Calculated properties

As measured, InN (F-43m) has a highest zone-centre phonon of 457 cm⁻¹ (film, Raman scattering). When zincblende indium nitride ((110) in-plane biaxial strain of -3%) is calculated with GFN1-xTB (tight binding) (remark: without LO-TO splitting), the maximum zone-center phonon frequency (no LO-TO splitting) is 443 cm-1.
When GaAl4N2As3 (R3m) (+0.75% biaxial strain in the (0001) plane) is calculated with PET-MAD-S 1.6 (machine-learned potential) (remark: without LO-TO splitting), the maximum zone-center phonon frequency (no LO-TO splitting) is 733 cm-1.
We ran GFN1-xTB (tight binding) on Be3MgTe4 (P-43m, No. 215) (remark: without LO-TO splitting) and found that its maximum zone-center phonon frequency (no LO-TO splitting) is 642 cm-1.
When tetraarsenic triselenide (R-3m, No. 166) (pressure: 1.5 GPa) is calculated with r2SCAN+D3(BJ) (remark: without LO-TO splitting), the maximum zone-center phonon frequency (no LO-TO splitting) is 282 cm-1.
We ran GGA-PBEsol on CaZnIn5 (P4/mmm) (remark: without LO-TO splitting) and found that its maximum zone-center phonon frequency (no LO-TO splitting) is 181 cm-1.
We ran HSE on CoInSi (P21/m, No. 11) (remark: without LO-TO splitting) and found that its maximum zone-center phonon frequency (no LO-TO splitting) is 410 cm-1.
When GeO8Si2Ti (Immm, No. 71) ((001) in-plane biaxial strain of +0.8%) is calculated with r2SCAN+D3(BJ) (remark: without LO-TO splitting), the maximum zone-center phonon frequency (no LO-TO splitting) is 908 cm-1.
When MoRu6Ti (P4/mmm, No. 123) is calculated with PET-OMAD-S (machine-learned potential) (remark: without LO-TO splitting), the maximum zone-center phonon frequency (no LO-TO splitting) is 232 cm-1.
When Al2GaInP4 (Cm, No. 8) (under biaxial strain of -4.5% in the (001) plane, other dimensions fixed) is calculated with r²SCAN (remark: without LO-TO splitting), the maximum zone-center phonon frequency (no LO-TO splitting) is 503 cm-1.
When CoNiO2 (R-3m, No. 166) is calculated with GGA-PBEsol (remark: without LO-TO splitting), the maximum zone-center phonon frequency (no LO-TO splitting) is 724 cm-1.
When AuS2Sb (Pm, No. 6) is calculated with rev-vdW-DF2 (remark: without LO-TO splitting), the maximum zone-center phonon frequency (no LO-TO splitting) is 351 cm-1.
We ran PET-OMAD-S (machine-learned potential) on La2Ga2AlAs5 (I-4m2) (on the lattice of In2Ga2AlAs5) (remark: without LO-TO splitting) and found that its maximum zone-center phonon frequency (no LO-TO splitting) is 366 cm-1.
We ran GGA-PBEsol on Mg2Cd2HgTe5 (Imm2) (remark: without LO-TO splitting) and found that its maximum zone-center phonon frequency (no LO-TO splitting) is 250 cm-1.
When SrV2PdO8 (P-3) is calculated with r²SCAN (remark: without LO-TO splitting), the maximum zone-center phonon frequency (no LO-TO splitting) is 957 cm-1.
When BaSSe2 (P-421m, No. 113) (-2% [100] uniaxial strain) is calculated with GGA-PBEsol (remark: without LO-TO splitting), the maximum zone-center phonon frequency (no LO-TO splitting) is 355 cm-1.
When Al2Fe7 (P-3m1, No. 164) is calculated with r²SCAN (remark: without LO-TO splitting), the maximum zone-center phonon frequency (no LO-TO splitting) is 354 cm-1.